Simulation summary

Experiment gives CaSnO3 (Pnma) a band gap of 4.6 eV (powder, diffuse reflectance). DFT-r2SCAN predicts that calcium tin oxide [P2$_{1}$/c, monoclinic] has a computed widest DOS gap near the Fermi level E$_{F}$ of 3.212 eV and a computed energy gap between occupied and unoccupied states of 3.212 eV.

DFT-r2SCAN gives the point defect P$_{N}$ in calcium nickel nitride [P4$_{2}$/mmc, tetragonal] (1/8 substitution) an energy of substitution of 1.47 eV.

r2SCAN+rVV10 predicts that the point defect C$_{N}$ in La$_{2}$PtN$_{2}$ [I4/mmm, tetragonal] (1/10 substitution) has a computed energy gap between occupied and unoccupied states of 0.000 eV.

AM05 gives the point defect Sc$_{Zn}^{0}$ in ScZnVO$_{4}$ [Imma, orthorhombic] (28-atom supercell, referenced to the pure elements) (remark: doubtful: it includes the strain energy of another functional's geometry) a defect formation enthalpy ΔH$_{f}$ of -3.73 eV.

PET-OMat-S (machine-learned potential) predicts that ScAsS [P4/nmm, tetragonal] (remark: without LO-TO splitting) has an ω$_{max}$(Γ) of 268 cm⁻¹.

DFT-PBEsol predicts that ordered Ta$_{0.25}$Nb$_{0.75}$B [Pm$\bar{3}$m, cubic] has a bulk modulus of 255 GPa.

r2SCAN+rVV10 predicts that ordered WSe$_{0.5}$Te$_{1.5}$ [P2$_{1}$/m, monoclinic] has a computed minimum direct energy gap of 1.025 eV.

PET-MAD-S 1.6 (machine-learned potential) gives ScNbC$_{2}$ [P6$_{3}$/mmc, hexagonal] a formation energy per atom of -0.67 eV/atom.